DFT results

1. Zr2Ti3N5 [C2/m]: PBEsol density of states within about 0.2 eV of the Fermi level 0.401 states/eV per atom
2. L10 AgAu: r²SCAN+D4 density of states within about 0.2 eV of the Fermi level 0.278 states/eV per atom, mean Fermi velocity 12.81 10⁵ m/s
3. Ni-Ga-Bi compound Ni2GaBi [Pmc2_1], ε_[001] = +2.4%, uniaxial: r²SCAN+rVV10 density of states within about 0.2 eV of the Fermi level 0.330 states/eV per atom
4. Fe (iron) [Im-3m]: PBE density of states within about 0.2 eV of the Fermi level 0.970 states/eV per atom, mean Fermi velocity 3.888 10⁵ m/s, spin polarisation near the Fermi level 38.49 %, shear modulus (Hill average) 69.33 GPa, Young's modulus (Hill average) 183.5 GPa, elastic constant C11 248.0 GPa; vs experimental value: shear modulus 82 GPa (polycrystal, electrolytic), Young's modulus 210 GPa (welded), C11 242 GPa (α, single crystal, 293 K, ultrasonic)
5. Ni [Fm-3m]: PBE density of states within about 0.2 eV of the Fermi level 1.577 states/eV per atom, mean Fermi velocity 2.961 10⁵ m/s, spin polarisation near the Fermi level -78.43 %, largest spin moment on one atom 0.682 μB, shear modulus (Hill average) 96.43 GPa, Young's modulus (Hill average) 249.0 GPa; vs experimental value: ordered moment 0.62 μB (for Ni, neutron scattering), shear modulus 76 GPa (typical value), Young's modulus 214 GPa (cold drawn)
6. YSc2N3 (yttrium scandium nitride) [P-3m1]: LDA density of states within about 0.2 eV of the Fermi level 0.031 states/eV per atom
7. V2Se5 [I4/mmm], at 1.5 GPa: LDA density of states within about 0.2 eV of the Fermi level 0.755 states/eV per atom
8. Ba2TiTaO6 (barium titanium tantalum oxide) [P4/mmm], biaxially strained by -1% in the (110) plane: PBE density of states within about 0.2 eV of the Fermi level 0.248 states/eV per atom, energy relative to the unstrained cell 2.932 meV/atom, mean in-plane stress, positive in tension -3.462 GPa
9. GePd2Pt2Si3 [Pm]: PBEsol density of states within about 0.2 eV of the Fermi level 0.249 states/eV per atom
10. Y-Mn-Al compound YMnAl [P4/nmm]: LDA density of states within about 0.2 eV of the Fermi level 0.881 states/eV per atom, spin polarisation near the Fermi level -24.70 %, largest spin moment on one atom 2.721 μB
11. WC-type niobium nitride [P-6m2], under an applied pressure of 4 GPa: PBE density of states within about 0.2 eV of the Fermi level 0.113 states/eV per atom
12. WMo3N4 (tungsten molybdenum nitride) [C2/m], [100]–[010] shear strain: +2.25%: r2SCAN density of states within about 0.2 eV of the Fermi level 0.410 states/eV per atom, energy relative to the unstrained cell 4.328 meV/atom, shear stress 6.103 GPa
13. ThTc2Si2 (thorium technetium silicide) [I4/mmm]: r2SCAN density of states within about 0.2 eV of the Fermi level 0.850 states/eV per atom
14. WSnO4 [P4/mmm]: PBEsol density of states within about 0.2 eV of the Fermi level 0.642 states/eV per atom
15. Au-Pb-Sn compound AuPb2Sn2 [Ccc2], (001) plane strained biaxially by +2%, remaining dimensions unchanged: rev-vdW-DF2 density of states within about 0.2 eV of the Fermi level 0.563 states/eV per atom, energy relative to the unstrained cell 6.356 meV/atom, mean in-plane stress, positive in tension 1.622 GPa
16. Co-Pd-Ni compound Co2PdNi3 [P3m1], biaxially strained by -4.5% in the (0001) plane: WC density of states within about 0.2 eV of the Fermi level 1.087 states/eV per atom, spin polarisation near the Fermi level -69.05 %, largest spin moment on one atom 1.733 μB